CaPb2B6O12 [R-3, no. 148], (0001) in-plane biaxial strain of -1.5% by revM11 -> computed smallest direct gap 10.75 eV
PbHgMg4Se4Te2 [Cm, no. 8], (010) in-plane biaxial strain of -3% by DFT-LDA -> computed smallest direct gap 1.484 eV
CO2 (carbon dioxide) [Pa-3, no. 205], at 2 gigapascals by DFT-LDA -> computed smallest direct gap 7.292 eV
C4H20B4Cl2N2O6 [P-1], at 1 GPa by HSEsol -> computed smallest direct gap 5.320 eV
RhPbNaH6 [F-43m, no. 216] by HSE06 hybrid DFT -> computed smallest direct gap 2.856 eV
Sr2PbO4 (strontium orthoplumbate) [P2_1/c, no. 14] by HSE06 hybrid DFT -> computed smallest direct gap 3.107 eV; vs experimental value: Sr2PbO4 (Pbam): optical gap 1.75 eV (roughly, at room temperature, by diffuse reflectance, on a powder)
ZnSnSSe [P63mc], +1% biaxial strain in the (0001) plane by DFT-LDA -> computed smallest direct gap 1.113 eV
Sc3LuC3 [Cc, no. 9] by r2SCAN+SOC -> computed smallest direct gap 0.603 eV
Ba2LaTaO6 [C2/m], -1% uniaxial strain along [100] by r2SCAN meta-GGA -> computed smallest direct gap 4.234 eV
antifluorite magnesium germanide [Fm-3m, no. 225], (111) in-plane biaxial strain of +2% by r2SCAN meta-GGA -> computed smallest direct gap 1.371 eV; vs experimental value: unstrained Mg2Ge (fluorite, Fm-3m): smallest direct gap 1.6 eV (Γ15 to Γ1 transition, from optical spectra)
Mg2Ge2S3Se [R-3m, no. 166] by GW (G0W0 from HSE06) -> computed smallest direct gap 1.328 eV
Pb6S5Se [C2/m, no. 12], uniaxial [100] strain of +1.6%, laterally clamped by M06-SX -> computed smallest direct gap 0.980 eV
Ba2Mg2Sb2O [I4/mmm] by r2SCAN meta-GGA -> computed smallest direct gap 0.461 eV
Ga2Al2BaO7 [P6_3/m, no. 176] by RS-DDH -> computed smallest direct gap 7.046 eV
Kr [Im-3m] by rVV10 -> computed smallest direct gap 6.750 eV; vs experimental value: Kr (Fm-3m): band gap 11.6 eV (exciton series limit in absorption and reflection)
PdO2F2 [P-1, no. 2] by DFT-LDA -> computed smallest direct gap 1.123 eV